{"compound": "ordered AlP0.5Sb0.5", "space_group": "R3m, #160", "method": "GGA-PBE", "energy of formation [eV per atom]": -0.31}
{"compound": "R8 Si", "space_group": "R-3, #148", "system": "under biaxial strain of +0.5% in the (0001) plane", "method": "GGA-PBEsol", "computed band gap [eV]": 0.00, "lab value": "unstrained Si (phase not stated): band gap 1.1 eV (indirect, bulk)"}
{"compound": "1T-HfS2", "space_group": "P-3m1, #164", "system": "under biaxial strain of -2% in the (0001) plane", "method": "PBE+D3(BJ)", "energy relative to the unstrained cell [meV/atom]": 9.897, "mean in-plane stress, positive in tension [GPa]": -3.691}
{"compound": "LiBiO3", "space_group": "R-3c, #167", "system": "in the unit cell of LiNbO3", "method": "GGA-PBE", "computed smallest direct gap [eV]": 1.192, "lab value": "unstrained LiBiO3 (Pccn): optical gap 1.8 eV (diffuse reflectance)"}
{"compound": "HfSTe", "system": "freestanding sheet, in-plane εxx = εyy = +2%", "method": "LDA", "density of states within about 0.2 eV of the Fermi level [states/eV per atom]": 0.197, "energy relative to the unstrained cell [meV/atom]": 5.276, "mean in-plane stress, positive in tension [N/m]": 1.352}
{"compound": "ZnMnO2", "space_group": "C2/m, #12", "method": "PET-OMat-S (machine-learned potential)", "volume [Å³ per atom]": 10.8}
{"compound": "AgSn", "space_group": "P3m1, #156", "method": "LDA", "remark": "doubtful", "density of states within about 0.2 eV of the Fermi level [states/eV per atom]": 0.349}
{"compound": "D023 ZrAl3", "space_group": "I4/mmm, #139", "method": "PET-OMAD-S (machine-learned potential)", "energy of formation [eV per atom]": -0.49, "lab value": "formation enthalpy -196 kJ/mol, or -0.5079 eV/atom (Knudsen effusion)"}
{"compound": "ordered SnS0.5Se0.5", "space_group": "R-3m, #166", "system": "in the unit cell of Pb2SSe", "method": "GGA-PBEsol", "mean distance to the nearest neighbour [Å]": 2.982, "mean distance from the Sn site to its 6 nearest neighbours [Å]": 3.002}
{"compound": "Sn3SO6", "system": "sheet, on the lattice of Pb3SO6", "method": "GGA-PBEsol", "electron affinity [eV]": 3.70}
{"compound": "rock-salt NbC", "space_group": "Fm-3m, #225", "method": "GGA-PBEsol", "volume [Å³ per atom]": 11.0, "lab value": "volume 11.16 Å³/atom (diffraction)"}
{"compound": "Zr2TiSiO8", "space_group": "I-4", "method": "GGA-PBE", "remark": "doubtful", "hole mass (harmonic mean over directions) [m_e]": 2.505}
{"compound": "Mg2AsBr", "space_group": "R-3m, #166", "method": "HSE06@PBE", "computed smallest direct gap [eV]": 1.558}
{"compound": "BaMg2Bi2", "space_group": "P-3m1, #164", "system": "[0001] axis strained uniaxially by +1.2%", "method": "GW (G₀W₀@LDA)", "computed smallest direct gap [eV]": 1.170}
{"compound": "YSc2N3", "space_group": "C2/m, #12", "system": "under biaxial strain of +1% in the (100) plane", "method": "r²SCAN", "lattice constant a [Å]": 17.02, "lattice constant b [Å]": 3.318, "lattice constant c [Å]": 5.750, "density [g/cm³]": 4.800, "mean distance to the nearest neighbour [Å]": 2.302, "shortest distance from N to its first shell of neighbours [Å]": 2.286}
{"compound": "Se", "space_group": "Pm-3m", "method": "SevenNet-l3i5 (machine-learned potential)", "volume [Å³ per atom]": 22.6, "lab value": "Se (P21/c): volume 28.47 Å³/atom (173 K, diffraction)"}